{"formula": "silver gold selenide (Ag3AuSe2)", "sg": "R32, No. 155", "observed": "Ag3AuSe2 (I4132): formation enthalpy -77.17 kJ/mol (powder, 298.15 K, EMF of solid-state galvanic cells)", "xc": "GGA-PBEsol", "formation energy [eV/atom]": -0.02}
{"formula": "BaZnGa3 intermetallic", "sg": "I-4m2, No. 119", "xc": "r2SCAN+D4+SOC", "density of states within about 0.2 eV of the Fermi level [states/eV per atom]": 0.329}